DFT-LDA gives hcp Cu (P63/mmc) an electronic density of states near the Fermi level (within about 0.2 eV) of 0.314 states/eV per atom.

PET-OMAD-S (machine-learned potential) predicts that AgMo (Cmmm) has a bulk modulus K of 194 GPa.

r2SCAN meta-GGA gives α-Si3N4 (P31c) (ε_biax = -3.6% in the (0001) plane) a calculated band gap E_g of 5.9 eV. Experimentally, unstrained Si3N4 (P31c) has an optical gap of 5.6 eV (powder, diffuse reflectance edge).

DFT (PBEsol) gives GeSi3C3Sn (Cm) an electronic density of states near the Fermi level (within about 0.2 eV) of 0.135 states/eV per atom.